Simulation summary

At the r2SCAN level, Pd5TlAs (palladium thallium arsenide) (No. 123) shows a ΔHf of -0.4 eV/atom.
According to HSE06+D3, FrSbO3 (R-3) has an average volume per atom of 21 Å³/atom.
At the r2SCAN+rVV10 level, a (101)-oriented ThCr2Si2-type BaNi2As2 surface (nonmagnetic calculation) shows a vacuum work function of 4.2 eV.
At the PET-MAD, by classical dynamics level, K2Cu9S6 (Cm) (element: Cu, temperature: 600, vacancies: 0) shows an Arrhenius activation energy of Cu diffusivity in the defect-free lattice from MD with a universal interatomic potential of 0.15 eV.
At the r2SCAN+rVV10 level, CaAcI5 (P2/m) shows a ΔHf of -1.8 eV/atom.
According to r2SCAN, CsCu2Cl3 (cesium copper chloride) (No. 63) has a volumetric mass density of 3.83 g/cm^3, an E_hull (compound itself excluded from the hull) of 33 meV/atom and an atomization energy per atom of 3.22 eV/atom.
According to VASP (PBEsol), WS2 with 10^20.5 niobium dopant atoms per cubic centimetre, synthesized at 1100 °C with the anion share set to 0.9 has a log₁₀(p/cm⁻³) of 20.50 and a supersaturation expressed as a chemical potential difference of -0.372 eV.
According to r2SCAN, SrLaNi2N2 (strontium lanthanum nickel nitride) (No. 31) has a ΔHf of -0.8 eV/atom.
According to our DFT code (PBEsol), Si: silicon with 3 Si removed, in charge state −2, structure 9f13fd has a ΔE vs. initial structure of -1.70 eV.
At the band alignment in G0W0 (on r2SCAN's bands) level, a (01-12) slab of CoAuO2 (cobalt gold oxide) (No. 166) shows an E_vac − E_VBM at the G0W0 level of 5.61 eV and a depth of the G0W0 conduction band minimum below the vacuum level at the most stable surface of 4.61 eV.
At the RPBE level, Cu/Ir(111) at 250 °C and 2 Pa (remark: counted from water less hydrogen) shows a ΔE(O*) of 0.74 eV.
At the PBEsol level, LaNi2Ge2 (lanthanum nickel germanide) (No. 139) shows a ΔHf of -0.7 eV/atom.
At the PET-MAD level, a (210) slab of ThPtZn intermetallic (No. 62) shows a MLIP molecular adsorption energy of CH4 (MLIP-relaxed structures) of -0.46 eV.
According to our DFT code (PBE-D4), framework Ti in ferrierite-type SiO₂ (3 Ge) has an Eb(CH3CN) of 69.7 kJ mol⁻¹, a density (calc.) of 2.00 g/cm^3 and a limiting pore diameter of 4.1 Å.
At the r2SCAN level, B27 YCu shows a volumetric mass density of 5.88 g/cm^3, an E_hull (compound itself excluded from the hull) of -39 meV/atom, an atomization energy per atom of 4.26 eV/atom and a DOS at EF of 0.61 per eV per atom.
At the r2SCAN+rVV10 level, In3SnI5 (indium tin iodide) (No. 164) shows a magnetic moment of 0.0 μB/atom.
At the HSE06 level, TmScS3 (thulium scandium sulfide) (No. 148) (remark: 4f levels left out) shows a calculated band gap of 2.9 eV.
According to r2SCAN, BaPt5 intermetallic (No. 191) has an average volume per atom of 19 Å³/atom.
According to our DFT code (PBE-D3), CAN-type AlAsO4 with Zn and a proton has an Eb(NH3) of 91.0 kJ mol⁻¹, an Eb(H2O) of 42.1 kJ mol⁻¹, an Eb(PH3) of 40.2 kJ mol⁻¹ and a limiting pore diameter of 4.8 Å.
According to r2SCAN, Tb2Ni2Cd3 intermetallic (No. 65) (remark: 4f levels left out) has a calculated band gap of 0.0 eV.
At the r2SCAN level, a (201) slab of La2Rh2In intermetallic (No. 127) shows a CH4 adsorption energy ΔE_ads in the molecular state from r2SCAN of -0.16 eV.
At the VASP (PBEsol with hybrid band edges) level, SnS with 10^19.5 sodium dopant atoms per cubic centimetre, synthesized at 350 °C with the anion share set to 1 shows a log₁₀(p/cm⁻³) of 19.50, an EA − EV of 0.00140 eV, a log₁₀ of the concentration of compensating charges in cm⁻³ of 12.58 and a supersaturation expressed as a chemical potential difference of -0.107 eV.
At the r2SCAN+rVV10 level, Ba2InN (barium indium nitride) (No. 11) shows a magnetic moment of 0.0 μB/atom.
According to r2SCAN, PrRu3B2 (P6/mmm) (remark: 4f moments left out) has a magnetic moment of 0.0 μB/atom.
At the DFT code (r2SCAN) level, a 4H-SiC crystal grown at 1600 °C (anion share 1) with Al incorporated at 10^18.3 cm⁻³ (remark: an upper limit) shows a log₁₀ of the concentration of compensating charges in cm⁻³ of 12.
At the HSE06 level, Si4O7Br2 (No. 5) shows a calculated minimum direct band gap of 6.55 eV.
According to PBE, SrAgGe (P63/mmc) has an average volume per atom of 26 Å³/atom.
According to our DFT code (PBEsol), Ru: the Ru(0001) surface with 1 F and 2 H added, structure 4b8cc0 has a ΔE vs. initial structure of -3.72 eV.
At the r2SCAN level, Hf2ZrB6 (hafnium zirconium boride) (No. 191) shows a magnetic moment of 0.0 μB/atom.
At the r2SCAN+U level, PbVO3 (lead vanadium oxide) (No. 99) shows a magnetic moment of 0.0 μB/atom.
According to r2SCAN+rVV10, CuAlTe2 (copper aluminum telluride) (No. 115) has a magnetic moment of 0.0 μB/atom.
In the lab, CdCl2 (R-3m) shows a volume of 24.94 Å³/atom (diffraction). At the r2SCAN+D4 level, CdCl2 (P42/nmc) shows an average volume per atom of 25 Å³/atom.